First-principles data

When CuAg₃S₂ [I4₁/a, no. 88] is calculated with HSE, the computed VBM–CBM gap is 2.0 eV. In the lab, CuAg3S2 (room-temperature tetragonal, I41/amd) shows a band gap of 1.05 eV (powder, 300 K, diffuse reflectance).
When In₂PtGeO₆ [R3, no. 146] (+3.6% uniaxial deformation along [0001]) is calculated with vdW-DF2, the computed VBM–CBM gap is 0.8 eV.
When B₃AlSb₃As [Pmm2, no. 25] is calculated with vdW-DF-cx, the computed VBM–CBM gap is 0.0 eV.
When InAgTe₂ [I4̄2d, no. 122] is calculated with HSE12, the computed VBM–CBM gap is 1.3 eV. When it is measured, the band gap is 0.96 eV (chalcopyrite).
When Kr [Fm3̄m, no. 225] (2 GPa) is calculated with BEEF-vdW, the computed VBM–CBM gap is 7.6 eV. Experimentally, Kr (solid, Fm-3m) at ambient pressure has a band gap of 11.7 eV.
We ran HSE on Al₂In₆O [Fm3̄m, no. 225] (in the Sc₆Al₂O lattice) and found that its computed VBM–CBM gap is 0.0 eV.
We ran HSE on CrTiN [P4/nmm, no. 129] and found that its computed VBM–CBM gap is 0.0 eV.
When CdAg₂GeTe₃S [Cm, no. 8] (Cm chemical order, 67% hetero-pairs) is calculated with TPSSh, the computed VBM–CBM gap is 0.6 eV.
When O [P4₁2₁2, no. 92] is calculated with HSE06+D3(BJ), the computed VBM–CBM gap is 4.1 eV.
When CdAgRbS₂ [P2/c, no. 13] is calculated with r²SCAN, the computed VBM–CBM gap is 2.2 eV.
We ran HSE on Sn₃Si₂GeN₈ [Cm, no. 8] and found that its computed VBM–CBM gap is 2.4 eV.
When Rh5Cu2 [Immm] (+2.4% uniaxial strain along [001], other dimensions held) is calculated with GGA-PBEsol, the computed VBM–CBM gap is 0.0 eV.
We ran HSE on guanajuatite (Bi₂Se₃) and found that its computed VBM–CBM gap is 1.5 eV. Experiment gives Bi2Se3 (tetradymite, R-3m) a band gap of 0.27 eV (298 K).
When Cd₆S₂Se₃Te [Cm, no. 8] ((001)-plane biaxial strain: +1.6%) is calculated with PBE0-1/3, the computed VBM–CBM gap is 2.5 eV.
We ran r²SCAN on NbZr₅C₂As₂ [Amm2, no. 38] and found that its computed VBM–CBM gap is 0.0 eV.
We ran HSE on Al₂In₂PAs₃ [Cmmm, no. 65] and found that its computed VBM–CBM gap is 0.0 eV.